[GGA-PBEsol] ordered Hf2.5Zr2.5Pt3 (Amm2), +0.5% equibiaxial strain in (001): volume per atom = 19.1 Å³ per atom
[LDA] full-Heusler TaCo2Sn (remark: doubtful: the smearing may have much effect on the result): magnetic moment = 0.26 Bohr magnetons per atom
[MACE-MPA-0+D3(BJ) (machine-learned potential)] ordered Sn0.2Si0.8C (R3m): lowest optical phonon frequency at Γ (imaginary shown as negative) = 91.31 cm-1
[MACE-MPA-0+D3(BJ) (machine-learned potential)] Al4NPAs2 (I-4): Voigt–Reuss–Hill shear modulus = 39.54 GPa, isotropic Young's modulus in the Voigt–Reuss–Hill (VRH) scheme = 105.8 GPa, elastic constant C11 = 144.9 GPa, elastic constant C12 = 92.63 GPa, elastic constant C13 = 93.41 GPa, elastic constant C33 = 131.4 GPa
[GW (G₀W₀@PBEsol)] Tl3SbS3 (R3m), shear strain of +4.5% between the [0001] and [1-100] directions (remark: doubtful: the k-points may have missed a band edge, or a crossing of bands): calculated band gap = 1.64 eV; vs lab value: unstrained Tl3SbS3 (R3m): band gap = 1.48 eV (direct)
[SevenNet-0 (machine-learned potential)] Sr2TiRuO6 (I4/m), -1.5% uniaxial strain along [001]: E_strain = 1.617 meV atom⁻¹, longitudinal stress in uniaxial tension (+) or compression (−) = -2.826 GPa
[GGA-PBEsol] zinc-blende InP (F-43m): volume per atom = 25.4 Å³ per atom; vs lab value: volume = 25.41 Å³/atom (diffraction)
[GGA-PBEsol] CuCoAl (Pmmm), with the lattice vectors of CuRhAl: longitudinal wave velocity of the polycrystalline aggregate = 4.952 km/s, polycrystalline transverse sound velocity = 2.934 km/s, Debye temperature from elastic wave velocities = 386.3 K
[SevenNet-l3i5 (machine-learned potential)] YNbO4 (P21/c): formation enthalpy = -3.00 eV per atom
[GGA-PBEsol] willemite-II Si3N4, -0.5% equibiaxial strain in (001): calculated minimum direct band gap = 4.141 eV; vs lab value: unstrained Si3N4 (γ, spinel, Fd-3m): band gap = 5.05 eV
[PW91] AgGeF6 (P-1) (remark: doubtful: it includes the strain energy of another functional's geometry): formation enthalpy = -1.90 eV per atom
[HSE06@PBE] SnGe2Si3N8 (C2), +2% biaxial strain in the (001) plane: calculated band gap = 3.56 eV